Q: What does an independent-particle absorption spectrum (r2SCAN, shifted to HSE06's gap) give for LuTaO4 (space group P2/c)?
A: The calculated absorption onset relative to the band gap is 0.16 eV, the birefringence at a wavelength of 589 nm is 0.088 and the 589 nm refractive index is 2.07.

Q: What does an independent-particle absorption spectrum (r2SCAN, shifted to HSE06's gap) give for α-Al2O3 (space group R-3c)?
A: The calculated absorption onset relative to the band gap is 0.03 eV.

Q: What does an independent-particle absorption spectrum (r2SCAN+rVV10, shifted to HSE06's gap) give for CsAlS2 (space group C2/c)?
A: The calculated absorption onset relative to the band gap is 0.42 eV, the birefringence at a wavelength of 589 nm is 0.002 and the 589 nm refractive index is 2.04.

Task: estimate the an independent-particle absorption spectrum (r2SCAN+rVV10, shifted to HSE06's gap) result for chalcopyrite ZnSiAs2.
Answer: calculated absorption onset relative to the band gap 0.51 eV, birefringence at a wavelength of 589 nm 0.100 and 589 nm refractive index 3.72
Experiment gives it a refractive index of 3.1 (experimental value quoted from a compilation).

Task: estimate the DFT (r2SCAN) result for wurtzite-stannite Cu2CdSiSe4 (gap: own, wavelength: 589, thickness: 500).
Answer: calculated absorption onset relative to the band gap 0.15 eV, calculated Kane energy at the minimum direct band gap 1.30 eV, 589 nm refractive index 2.95 and birefringence at a wavelength of 589 nm 0.129

Task: estimate the an independent-particle absorption spectrum (r2SCAN, shifted to HSE06's gap) result for orthorhombic CaTiO3 (gap: HSE06, wavelength: 589, thickness: 500).
Answer: calculated absorption onset relative to the band gap 0.05 eV, 589 nm refractive index 2.31 and birefringence at a wavelength of 589 nm 0.006
Experimentally, it has a refractive index of 2.38 (perovskite, at 589 nm, single value) and a size of the birefringence of 0.017 (perovskite, at 589 nm).

Q: What does r2SCAN+U give for Ca2VO3 (space group P-3m1) (gap: own, wavelength: 413, thickness: 200)?
A: The calculated absorption onset relative to the band gap is 0.41 eV, the calculated Kane energy at the minimum direct band gap is 0.03 eV, the 413 nm refractive index is 2.65 and the birefringence at a wavelength of 413 nm is 0.569.

Task: estimate the an independent-particle absorption spectrum (r2SCAN, shifted to HSE06's gap) result for GaSiO3 (space group P1) (gap: HSE06, wavelength: 248, thickness: 500).
Answer: calculated absorption onset relative to the band gap 0.01 eV, 248 nm refractive index 2.09 and birefringence at a wavelength of 248 nm 0.567

Q: What does an independent-particle absorption spectrum (r2SCAN, shifted to HSE06's gap) give for PbZr3O4F6 (space group Fm-3m)?
A: The calculated absorption onset relative to the band gap is 0.90 eV, the birefringence at a wavelength of 589 nm is 0.000 and the 589 nm refractive index is 1.99.

Q: What does an independent-particle absorption spectrum (r2SCAN, shifted to G0W0's gap) give for CdAlSbS (space group Pca2_1) (gap: G0W0, wavelength: 589, thickness: 30)?
A: The calculated absorption onset relative to the band gap is 0.08 eV, the 589 nm refractive index is 3.06 and the birefringence at a wavelength of 589 nm is 0.303.

Q: What does an independent-particle absorption spectrum (r2SCAN+rVV10, shifted to HSE06's gap) give for Cu2ZnSiTeSe3 (space group Cm)?
A: The calculated absorption onset relative to the band gap is 0.14 eV, the birefringence at a wavelength of 589 nm is 0.241 and the 589 nm refractive index is 3.24.

Q: What does an independent-particle absorption spectrum (r2SCAN, shifted to HSE06's gap) give for BaY2O4 (space group Pnma) (gap: HSE06, wavelength: 589, thickness: 500)?
A: The calculated absorption onset relative to the band gap is 0.59 eV, the 589 nm refractive index is 1.98 and the birefringence at a wavelength of 589 nm is 0.025.

Q: What does an independent-particle absorption spectrum (r2SCAN, shifted to G0W0's gap) give for ordered Mg0.75Hg0.25Te (space group I-42m)?
A: The calculated absorption onset relative to the band gap is 0.02 eV, the birefringence at a wavelength of 589 nm is 0.020 and the 589 nm refractive index is 2.57.

Q: What does an independent-particle absorption spectrum (r2SCAN, shifted to HSE06's gap) give for GdAl22O34 (space group P-1)?
A: The calculated absorption onset relative to the band gap is 0.13 eV, the birefringence at a wavelength of 589 nm is 0.086 and the 589 nm refractive index is 1.70.

Task: estimate the an independent-particle absorption spectrum (r2SCAN, shifted to HSE06's gap) result for La2Sn2O7 (space group P2_1/c) (gap: HSE06, wavelength: 589, thickness: 500).
Answer: calculated absorption onset relative to the band gap 0.23 eV, 589 nm refractive index 2.00 and birefringence at a wavelength of 589 nm 0.043

Q: What does an independent-particle absorption spectrum (r2SCAN, shifted to HSE06's gap) give for TeO2 (space group P212121)?
A: The calculated absorption onset relative to the band gap is 0.10 eV, the birefringence at a wavelength of 589 nm is 0.115 and the 589 nm refractive index is 2.32.
Measurements on TeO2 (phase not stated) find a refractive index of 2.35 (visible). Measurements on TeO2 (tellurite, Pbca) find a size of the birefringence of 0.35 (single crystal, at 671 nm).

Task: estimate the an independent-particle absorption spectrum (r2SCAN, shifted to HSE06's gap) result for AlGeTe3 (space group P-31m).
Answer: calculated absorption onset relative to the band gap 0.31 eV, birefringence at a wavelength of 589 nm 0.921 and 589 nm refractive index 4.20

Q: What does an independent-particle absorption spectrum (r2SCAN, shifted to G0W0's gap) give for KZrSnF7 (space group Pmna) (gap: G0W0, wavelength: 589, thickness: 500)?
A: The calculated absorption onset relative to the band gap is 0.23 eV, the 589 nm refractive index is 1.55 and the birefringence at a wavelength of 589 nm is 0.015.

Q: What does an independent-particle absorption spectrum (r2SCAN, shifted to G0W0's gap) give for Ba2MgH6 (space group P-3m1) (gap: G0W0, wavelength: 589, thickness: 500)?
A: The calculated absorption onset relative to the band gap is 0.19 eV, the 589 nm refractive index is 2.00 and the birefringence at a wavelength of 589 nm is 0.023.

Q: What does an independent-particle absorption spectrum (r2SCAN+rVV10, shifted to HSE06's gap) give for orthorhombic InS?
A: The calculated absorption onset relative to the band gap is 0.62 eV, the birefringence at a wavelength of 589 nm is 0.609 and the 589 nm refractive index is 3.22.

Q: What does an independent-particle absorption spectrum (r2SCAN, shifted to HSE06's gap) give for CuHgInTe3 (space group C2221)?
A: The calculated absorption onset relative to the band gap is 0.05 eV, the birefringence at a wavelength of 589 nm is 0.069 and the 589 nm refractive index is 3.98.

Q: What does an independent-particle absorption spectrum (r2SCAN, shifted to HSE06's gap) give for NdCuTe2 (space group P2_1/c) (remark: 4f levels left out)?
A: The calculated absorption onset relative to the band gap is 0.06 eV, the birefringence at a wavelength of 589 nm is 0.224 and the 589 nm refractive index is 3.99.

Task: estimate the an independent-particle absorption spectrum (r2SCAN, shifted to HSE06's gap) result for Mg2AuTaO6 (space group P2_1/m) (gap: HSE06, wavelength: 589, thickness: 500).
Answer: calculated absorption onset relative to the band gap 0.43 eV, 589 nm refractive index 2.31 and birefringence at a wavelength of 589 nm 0.285

Task: estimate the an independent-particle absorption spectrum (r2SCAN, shifted to G0W0's gap) result for lime (CaO) (gap: G0W0, wavelength: 589, thickness: 500).
Answer: calculated absorption onset relative to the band gap 0.45 eV, 589 nm refractive index 1.78 and birefringence at a wavelength of 589 nm 0.000
Experimentally, CaO (Fm-3m) has a refractive index of 1.838 (free lime in clinker).

Q: What does an independent-particle absorption spectrum (r2SCAN, shifted to HSE06's gap) give for Ba3Hf2O7 (space group I4/mmm) (gap: HSE06, wavelength: 589, thickness: 500)?
A: The calculated absorption onset relative to the band gap is 0.15 eV, the 589 nm refractive index is 2.02 and the birefringence at a wavelength of 589 nm is 0.025.

Q: What does an independent-particle absorption spectrum (r2SCAN, shifted to HSE06's gap) give for ZnGa2GeN4 (space group Pmn2_1)?
A: The calculated absorption onset relative to the band gap is 0.03 eV, the birefringence at a wavelength of 589 nm is 0.024 and the 589 nm refractive index is 2.27.

Q: What does r2SCAN+rVV10 give for spinel ZnIn2O4 (space group Fd-3m) (gap: own, wavelength: 589, thickness: 500)?
A: The calculated absorption onset relative to the band gap is 0.48 eV, the calculated Kane energy at the minimum direct band gap is 0.00 eV, the 589 nm refractive index is 2.20 and the birefringence at a wavelength of 589 nm is 0.000.

Task: estimate the an independent-particle absorption spectrum (r2SCAN, shifted to HSE06's gap) result for CuPN2 (space group I-42d).
Answer: calculated absorption onset relative to the band gap 0.55 eV, birefringence at a wavelength of 589 nm 0.024 and 589 nm refractive index 2.36

Task: estimate the DFT (r2SCAN) result for YAsTe (space group Pnma) (gap: own, wavelength: 589, thickness: 500).
Answer: calculated absorption onset relative to the band gap 0.03 eV, calculated Kane energy at the minimum direct band gap 1.18 eV, 589 nm refractive index 4.39 and birefringence at a wavelength of 589 nm 1.076

Q: What does an independent-particle absorption spectrum (r2SCAN, shifted to HSE06's gap) give for SrSn3S4 (space group R3m) (gap: HSE06, wavelength: 589, thickness: 500)?
A: The calculated absorption onset relative to the band gap is 0.19 eV, the 589 nm refractive index is 3.76 and the birefringence at a wavelength of 589 nm is 0.194.

Task: estimate the an independent-particle absorption spectrum (r2SCAN, shifted to HSE06's gap) result for La3GaSe6 (space group Cmc2_1).
Answer: calculated absorption onset relative to the band gap 0.20 eV, birefringence at a wavelength of 589 nm 0.078 and 589 nm refractive index 2.77

Task: estimate the an independent-particle absorption spectrum (r2SCAN, shifted to G0W0's gap) result for Zn2WO4 (space group Imm2) (gap: G0W0, wavelength: 248, thickness: 500).
Answer: calculated absorption onset relative to the band gap 0.16 eV, 248 nm refractive index 2.81 and birefringence at a wavelength of 248 nm 0.889